DFT results

Within MACE-MPA-0 (machine-learned potential), Ga₂CuInO₄ (space group P6̄m2) is found to have a compression modulus of 126 GPa.

Within BLYP, LiZnPS4 (space group I-4) is found to have a conduction-band effective mass of 1.29 m_0.

Within r2SCAN+rVV10, ScAl2BN4 (space group Cm) is found to have a directionally averaged hole effective mass (harmonic mean) of 0.891 m_0.

orthorhombic CrVO4 (space group Cmcm) (-1.5% uniaxial strain along [001], other dimensions held) was studied in HSE06 hybrid DFT, where its largest local spin magnetic moment μ_spin equals 2.851 μB. In the lab, unstrained CrVO4 (Cmcm) shows an ordered moment of 2.1 μB (powder, for Cr, 4.2 K, low-resolution neutron diffraction).

CuF (space group P63mc) was studied in AM05, where its computed electronic band gap equals 0.16 eV.

SnCuO₂ (space group P4mm) was studied in rev-vdW-DF2, where its N(E) within ~0.2 eV of E_F equals 0.356 states/eV per atom.

AlGaAs₂ (space group P4/mmm) was studied in DFT-LDA, where its compression modulus equals 85 GPa.

Within RPBE, GaPb (space group I4̄m2) is found to have a N(E) within ~0.2 eV of E_F of 0.591 states/eV per atom and a mean carrier speed at the Fermi energy of 10.23 10⁵ m/s.

Within TPSS, Al₇NiPt₂Ru₄ (space group P4mm) (under 8 GPa) is found to have a N(E) within ~0.4 eV of E_F of 0.421 states/eV per atom.

Re₂S₃Se (space group P3m1) was studied in rev-vdW-DF2, where its ΔH_f equals -0.32 eV per atom.

Within SevenNet-0 (machine-learned potential), YBCO (YBa2Cu3O7) is found to have a volume per atom of 13.7 Å³/atom. In the lab, YBa2Cu3O7 (Pmmm) shows a volume of 13.28 Å³/atom (diffraction).

Within GGA-PBEsol, a sheet of Bi2SeTe2 is found to have an electron affinity (EA) of 4.60 eV.

In₃P₂As (space group P3m1) was studied in DFT-LDA, where its Voigt–Reuss–Hill shear modulus equals 31.93 GPa, its Hill-averaged Young's modulus equals 82.70 GPa, its elastic constant C11 equals 116.9 GPa, its elastic constant C12 equals 46.01 GPa and its elastic constant C13 equals 38.72 GPa.

Within GGA-PBE, a sheet of Sb₃GaSe₄Te₂ (under an in-plane biaxial strain of +1.5%) (remark: doubtful) is found to have an ionization energy of 5.04 eV.

AlIn₂N₃ (space group Immm) (same cell size and shape as Sc₂AlN₃) was studied in GGA-PBEsol, where its Voigt–Reuss–Hill shear modulus equals 157.1 GPa, its Hill-averaged Young's modulus equals 398.7 GPa, its Hill-averaged Poisson ratio equals 0.269, its longitudinal wave velocity of the polycrystalline aggregate equals 7.878 km/s and its shear sound speed (polycrystalline) equals 4.430 km/s.

Within SevenNet-0 (machine-learned potential), Hg₂SeTe (space group P3m1) (same cell size and shape as Cd₂SeTe) is found to have a Voigt–Reuss–Hill shear modulus of 4.59 GPa, a Hill-averaged Young's modulus of 13.26 GPa, an elastic constant C11 of 46.88 GPa, an elastic constant C12 of 39.82 GPa, an elastic constant C13 of 35.27 GPa and an elastic constant C33 of 52.80 GPa.

Within LDA+SOC, B2NAs (space group P-6m2) is found to have a computed electronic band gap of 0.00 eV.

Within GGA-PBEsol, TaTiGe₂Si₂ (space group F222) (under +4.5% shear between [010] and [001]) is found to have a N(E) within ~0.2 eV of E_F of 0.285 states/eV per atom, a total energy per atom referenced to zero strain of 8.256 meV/atom and a shearing stress of 3.953 GPa.

Within GGA-PBEsol, Cd₂MgSe₃ (space group P6₃mc) (remark: doubtful: it includes the strain energy of another functional's geometry) is found to have an energy measured from that of the P3m1 ordering with an unlike-pair fraction of 33% of 0.105 meV/atom.

CoCu3 (space group R-3m) (-4.5% biaxial strain in the (11-20) plane, other dimensions held) was studied in WC, where its N(E) within ~0.2 eV of E_F equals 0.654 states/eV per atom, its mean carrier speed at the Fermi energy equals 4.189 10⁵ m/s, its spin polarization around the Fermi energy equals -43.02 % and its largest local spin magnetic moment μ_spin equals 1.297 μB.

Within GGA-PBE, B3 AlP is found to have a Voigt–Reuss–Hill shear modulus of 47.19 GPa, a Hill-averaged Young's modulus of 118.9 GPa, an elastic constant C11 of 125.3 GPa, an elastic constant C12 of 60.93 GPa and an elastic constant C44 of 60.99 GPa.

Ga₃In₃N₄Sb₂ (space group Cm) (biaxially strained by +3% in the (100) plane) was studied in GGA-PBEsol, where its volume per atom equals 18.4 Å³/atom.

Within r2SCAN meta-GGA, NbAlN₂ (space group R3̄m) is found to have a N(E) within ~0.2 eV of E_F of 0.216 states/eV per atom and a mean carrier speed at the Fermi energy of 4.787 10⁵ m/s.

orthorhombic GeS was studied in GW (G0W0@PBE), where its computed E_g^dir equals 1.518 eV. In experiments on it, the smallest direct gap is 1.7 eV (single crystal, 20 K, photoreflectance).

BaPI (space group Cc) was studied in GGA-PBE, where its volume per atom equals 36.8 Å³/atom.

Within MS2, a sheet of GeC (uniaxially strained by +1.6% along a shortest lattice vector) is found to have a total energy per atom referenced to zero strain of 5.155 meV/atom and a uniaxial stress (tension positive) of 2.314 N/m.

A sheet of Pt₂Se₃S was studied in HSE06@PBE, where its electron affinity (EA) equals 4.22 eV.

SnGeTe₂ (space group Cm) was studied in HSE06@PBE, where its computed electronic band gap equals 0.46 eV.

Fe2P-type Pd₂Ge (biaxially strained by -1.5% in the (0001) plane) was studied in PET-OMAD-S (machine-learned potential), where its total energy per atom referenced to zero strain equals 1.119 meV/atom and its mean in-plane stress σ_∥ (positive = tensile) equals -0.897 GPa.

SbGaS₂Te (space group Imm2) (under 2 GPa) was studied in r2SCAN meta-GGA, where its volume per atom equals 28.4 Å³/atom.

Al4PAs3 (space group I-42m) was studied in GGA-PBE, where its conduction-band effective mass equals 0.31 m_0.

Within r2SCAN meta-GGA, NiPt₃GeSi₃ (space group Pm) (under uniaxial strain of +1% in the [001] direction) is found to have a lattice parameter along the a axis of 5.506 Å, a unit-cell parameter b of 3.542 Å, a unit-cell parameter c of 6.032 Å, a density of 11.30 g/cc, an average nearest-neighbour interatomic distance of 2.403 Å and a shortest Ge–neighbor distance in the first coordination shell of 2.432 Å.